[PET-OMAD-S (machine-learned potential)] Ti5Pb [Cmmm] (remark: without LO-TO splitting): top optical phonon = 249 cm-1
[SOGGA] LiYS2 [P-3m1]: bulk modulus = 49 GPa
[MACE-MPA-0 (machine-learned potential)] HfTa2Ge2Si4 [C222]: energy of formation = -0.38 eV/atom
[vdW-DF] 3R-MoSSe [R3m], biaxial ε∥ = -1.5%, (0001) plane: calculated smallest direct gap = 1.733 eV
[vdW-DF-cx] n = 2 Ruddlesden–Popper Ba3Hf2S7 (remark: doubtful: it includes the strain energy of another functional's geometry): energy of formation = -2.08 eV/atom
[HSE06 hybrid DFT] MgPtIn [F-43m]: density of states within about 0.2 eV of the Fermi level = 0.366 states/eV per atom, mean Fermi velocity = 11.06 10⁵ m/s
[MACE-MPA-0 (machine-learned potential)] BeZnTe2 [R3m], +1.2% biaxial strain in the (0001) plane: energy relative to the unstrained cell = 2.771 meV/atom, mean in-plane stress, positive in tension = 1.384 GPa
[MS-B86bl] TiSiO4 [I-4], biaxial ε∥ = +3%, (001) plane: energy relative to the unstrained cell = 9.707 meV/atom, mean in-plane stress, positive in tension = 2.605 GPa
[HSE06 hybrid DFT] L12 NiAu3 (remark: without LO-TO splitting): top optical phonon = 167 cm-1
[r2SCAN meta-GGA] RuB2 [Pmmn], biaxial ε∥ = -0.5%, (010) plane: phonon-limited resistivity at 300 K = 27.9 μΩ cm; vs observed: unstrained RuB2 (orthorhombic layered, puckered boron honeycomb, Pmmn): resistivity = 22.5 μΩ cm (315 K, electrical transport)
[r2SCAN-L] Ga3SbN3As [P3m1]: density of states within about 0.2 eV of the Fermi level = 0.248 states/eV per atom
[SCAN0] wurtzite InAs [P63mc], +1.6% uniaxial strain along [0001], other dimensions held: calculated smallest direct gap = 1.165 eV; vs observed: InAs (wurtzite, P63mc): band gap = 0.48 eV (nanostructure, 10 K, polarized photocurrent spectroscopy)
[DFT (PBEsol)] CuCd [Pnma] (remark: without LO-TO splitting): top optical phonon = 191 cm-1
[DFT (PBEsol)] YHOSe [P21/m], -4.5% biaxial strain in the (001) plane, other dimensions held: energy relative to the unstrained cell = 39.59 meV/atom, mean in-plane stress, positive in tension = -9.569 GPa
[r2SCAN meta-GGA] K2YBiS4 [P2/m], +0.75% axial strain in the [100] direction: energy relative to the unstrained cell = 0.352 meV/atom, uniaxial stress, positive in tension = 0.567 GPa
[DFT-LDA] Li4HgN2 [R-3m]: hole mass (harmonic mean over directions) = 1.098 m_e